Crystal; Symmetry; Functional; Remark; ΔEf [eV atom⁻¹]; observed
CrAsSiO; P4/nmm, #129; HSE; -; -0.73; -
ZrTi2N3; P-6m2; r²SCAN; -; -1.79; -
TaPt; P4/nmm, #129; PET-OMat-S (machine-learned potential); -; -0.62; -
strontium hafnate; C2/m, #12; r2SCAN+D3(BJ)-ATM; -; -3.56; SrHfO3 (Pnma): formation enthalpy = -1784 kJ/mol (298 K, Kubaschewski's thermochemical tables)
Hf4CB3; P4/mmm, #123; MACE-MPA-0 (machine-learned potential); -; -0.56; -
Pb2Sn2HgSe5; Cm, #8; LAK; doubtful: it includes the strain energy of another functional's geometry; -0.41; -
Hf2Pt2TlSb; I-42d, #122; r2SCAN+D3(BJ); -; -0.88; -
MgLa2Zn3Al4; P-4m2; r2SCAN+SOC; -; -0.43; -
Na2MoOBr5; I4mm, #107; mBEEF; "not the ground state; doubtful: it relaxed to a cell whose proportions differ from the given one's by over 8%"; -1.33; -
Cd4SnSb; P4/mmm, #123; revTPSS; -; 0.13; -
KGaH2; Cmcm, #63; MACE-MPA-0 (machine-learned potential); -; -0.28; -
NiSc2O; R3m, #160; WC; doubtful: it includes the strain energy of another functional's geometry; -1.57; -
Ca2Cd2SiGe; Imma, #74; PET-OMat-S (machine-learned potential); -; -0.37; -
In3AlN2P2; Cm, #8; PET-OMAD-S (machine-learned potential); -; -0.17; -
W3Ag; Pm-3m, #221; RPA@r2SCAN; -; 0.57; -
Hg4ZnS4Se; R3m; AM05; doubtful: it includes the strain energy of another functional's geometry; -0.25; -
Cs2ZrBr5I; I4mm; LDA; doubtful: it includes the strain energy of another functional's geometry; -1.89; -
Ti4InC2Se; P-6m2, #187; AM05; -; -0.94; -
Hg4CdS3Se2; I4mm, #107; MS0; -; -0.06; -
ordered Hf0.5Zr1.5Pd; P4mm, #99; HSE; -; -0.57; -
BaSrSb2As2; Pm; TM; doubtful: it includes the strain energy of another functional's geometry; -0.84; -
Pt3Sn4; C2/m, #12; SG4; -; -0.55; -
AgSn3; P4/mmm, #123; r²SCAN; -; 0.20; -
MoCoPt2; Cmcm; HSE; doubtful; -0.31; -